When Al2GeSe (I-42d) is calculated with G0W0@r2SCAN, with spin-orbit coupling where it matters, averaged at 300 K, over all directions, the mean hole mass by G0W0 is 0.707 mₑ.

We ran G0W0@r2SCAN, with spin-orbit coupling where it matters, averaged at 300 K, over all directions on Ca3Al3NbSi2O14 (P321) and found that its mean hole mass by G0W0 is 2.52 mₑ.

We ran G0W0@r2SCAN, with spin-orbit coupling where it matters, averaged at 300 K, over all directions on CaMg2Bi2 (P-3m1, #164) and found that its mean hole mass by G0W0 is 0.275 mₑ. Experiment gives it a hole mass of 0.46 m_e (single crystal, density-of-states mass from room-temperature Seebeck and Hall data).

When ZrSnO3 (R-3, #148) (start: r²SCAN, carriers: holes) is calculated with G0W0@r2SCAN, with spin-orbit coupling where it matters, averaged at 300 K, over all directions, the mean hole mass by G0W0 is 0.56 mₑ.

When GaAl2N3 (Cm, #8) is calculated with G0W0@r2SCAN, with spin-orbit coupling where it matters, averaged at 300 K, over all directions, the mean hole mass by G0W0 is 1.93 mₑ.

We ran G0W0@r2SCAN, with spin-orbit coupling where it matters, averaged at 300 K, over all directions on SrMgSi (Pnma, #62) and found that its mean hole mass by G0W0 is 0.437 mₑ.

We ran G0W0@r2SCAN, with spin-orbit coupling where it matters, averaged at 300 K, over all directions on KVO3 (Pbcm, #57) and found that its mean hole mass by G0W0 is 4.76 mₑ.

When Sr2AuTaO6 (P21/m, #11) (start: r²SCAN, carriers: holes) is calculated with G0W0@r2SCAN, with spin-orbit coupling where it matters, averaged at 300 K, over all directions, the mean hole mass by G0W0 is 5.51 mₑ.

We ran G0W0@HSE06, with spin-orbit coupling where it matters, averaged at 300 K, over all directions on ordered Ga0.75Al0.25Sb (P-43m, #215) (start: HSE06, carriers: holes) and found that its mean hole mass by G0W0 is 0.311 mₑ.

We ran G0W0@r2SCAN, with spin-orbit coupling where it matters, averaged at 300 K, over all directions on orthorhombic LaLuO3 and found that its mean hole mass by G0W0 is 1.47 mₑ.

We ran G0W0@r2SCAN, with spin-orbit coupling where it matters, averaged at 300 K, over all directions on ZnAl2GeN4 (Pmn21, #31) (start: r²SCAN, carriers: holes) and found that its mean hole mass by G0W0 is 1.92 mₑ.

When pre-perovskite PbTiO3 is calculated with G0W0@r2SCAN, with spin-orbit coupling where it matters, averaged at 300 K, over all directions, the mean hole mass by G0W0 is 1.40 mₑ.